Computed values

Calculations on a two-dimensional (2D) nanosheet of HfSSe (C2/m) (1 layer thick) with PBE+D3(BJ) yield an electron affinity of 5.14 eV.

Calculations on a sheet of PbSnO2 (P4mm) (3 layers) with DFT (r2SCAN) (remark: doubtful) yield an electron affinity of 5.52 eV.

With DFT-PBEsol, we obtain for the (100) surface of Ga2BAsSb2 (Imm2) (7.9 Å film) an electron affinity of 4.39 eV.

With r²SCAN+rVV10, we obtain for a two-dimensional (2D) nanosheet of Sb<sub>4</sub>SSe<sub>2</sub>Te<sub>3</sub> (Cm) (layer count 3) (remark: doubtful) an electron affinity of 4.18 eV.

Calculations on GaLiAsI(11-20) surface (R3m) (10.4 Å thick layer) with DFT-PBE yield an electron affinity of 3.96 eV.

Calculations on hexagonal Li<sub>3</sub>P(10-10) surface (P6<sub>3</sub>/mmc) (7.3 Å thick layer) with DFT-PBE yield an electron affinity of 3.40 eV.

With DFT-PBE, we obtain for beta-GaInO<sub>3</sub>(100) surface (19.1 Å thick layer) an electron affinity of 4.81 eV.

With DFT (r2SCAN), we obtain for Ge<sub>3</sub>Si<sub>2</sub>C(100) surface (Imm2) (3.6 Å thick layer) an electron affinity of 4.20 eV.

With DFT (r2SCAN), we obtain for Ga<sub>3</sub>InAl<sub>2</sub>Sb<sub>6</sub>(010) surface (Cm) (19.7 Å thick layer) an electron affinity of 4.03 eV.

With DFT-PBEsol, we obtain for the (100) surface of Ge6Si (C2/m) (16.3 Å film, hydrogen-capped) an electron affinity of 3.91 eV.

With DFT-PBE, we obtain for AlScLa<sub>2</sub>O<sub>6</sub>(11-20) surface (R-3) (5.6 Å thick layer) an electron affinity of 1.72 eV.

Calculations on the (100) surface of TiO2(B) (C2/m) (11.8 Å film) with DFT-PBE yield an electron affinity of 4.69 eV. Experiment gives TiO2 (rutile, P42/mnm) an electron affinity of 4 eV (single crystal, derived from Au barrier height, assuming effective mass 9 m0, Au Schottky barrier).

With DFT (r2SCAN), we obtain for AlInO<sub>3</sub>(11-20) surface (R3m) (6.5 Å thick layer) an electron affinity of 4.53 eV.

Calculations on a sheet of ZnCl2 (P42/nmc) (3 layers) with PBE+D3(BJ) yield an electron affinity of 3.70 eV.

Calculations on a sheet of MgAu2SiS4 (Pmn21) (2 layers) with HSE06@PBE (remark: doubtful: the step to a band edge, which was taken from another method's bands, may not hold here) yield an electron affinity of 3.16 eV.

Calculations on AlAs(110) surface (10.1 Å thick layer) with PBE0@PBE yield an electron affinity of 4.04 eV. Experiment gives AlAs (F-43m) an electron affinity of 3.5 eV (approximate value).

Calculations on ordered Ga<sub>0.5</sub>Al<sub>0.5</sub>P(11-20) surface (P3m1) (7.8 Å thick layer) with revPBE+D3 yield an electron affinity of 3.68 eV.

With DFT (LDA), we obtain for beta-Ge<sub>3</sub>N<sub>4</sub>(0001) surface (P6<sub>3</sub>/m) (4.6 Å thick layer) an electron affinity of 5.78 eV.

With rVV10, we obtain for ordered Mg<sub>0.5</sub>Hg<sub>0.5</sub>Te(11-20) surface (R3m) (9.2 Å thick layer) an electron affinity of 4.20 eV.

Calculations on HInO<sub>2</sub>(100) surface (Pmn2<sub>1</sub>) (10.0 Å thick layer) with PBE+D3 yield an electron affinity of 4.98 eV.

With DFT (r2SCAN), we obtain for Zn<sub>2</sub>BeS<sub>3</sub>(11-20) surface (P3m1) (5.5 Å thick layer) an electron affinity of 3.56 eV.

Calculations on the (110) surface of AgBiO2 (Pmc21) (10.6 Å film) with DFT-PBE yield an electron affinity of 2.72 eV.

With SCAN, we obtain for a two-dimensional (2D) nanosheet of GaAlSeS (remark: doubtful) an electron affinity of 3.83 eV.

Calculations on the (11-20) surface of ScAlO3 (R3c) (10.2 Å film) with DFT-PBE yield an electron affinity of 2.80 eV.

With PBE0@PBE, we obtain for the (11-20) surface of LaLuO3 (P3m1) (7.5 Å film) an electron affinity of 0.81 eV.

Calculations on α-PbO2-type GeO<sub>2</sub>(001) surface (9.6 Å thick layer) with RPBE yield an electron affinity of 4.96 eV.

With PBE+D3(BJ), we obtain for a two-dimensional (2D) nanosheet of rhombohedral Sb<sub>2</sub>Se<sub>3</sub> (1 layer thick) an electron affinity of 4.79 eV. Experiment gives Sb2Se3 (Pnma) an electron affinity of 4.15 eV.

With DFT-PBEsol, we obtain for a two-dimensional (2D) nanosheet of Ga<sub>3</sub>Al<sub>5</sub>Te<sub>4</sub>Se<sub>4</sub> (remark: doubtful) an electron affinity of 3.94 eV.

Calculations on a slab cut parallel to the (001) plane of SnSe (thickness ≈ 12 Å) with rev-vdW-DF2 yield an electron affinity of 3.87 eV.

Calculations on the (010) surface plane of demicheleite-(I) (BiSI) (Pnma) (8.3 Å thick layer) with HSE06@PBE yield an electron affinity of 3.71 eV. In the lab, BiSI (Pnma) shows an electron affinity of 4.3 eV (film, nanostructure, UPS ionisation energy minus optical gap).

With PBEsol+D3(BJ), we obtain for the (001) surface of NaBH4 (P42/nmc) (5.8 Å film) an electron affinity of 0.83 eV.

With vdW-DF-cx, we obtain for a freestanding sheet of rhombohedral GeBiSbTe4 (R3m) (number of layers: 1) (remark: doubtful) an electron affinity of 4.92 eV.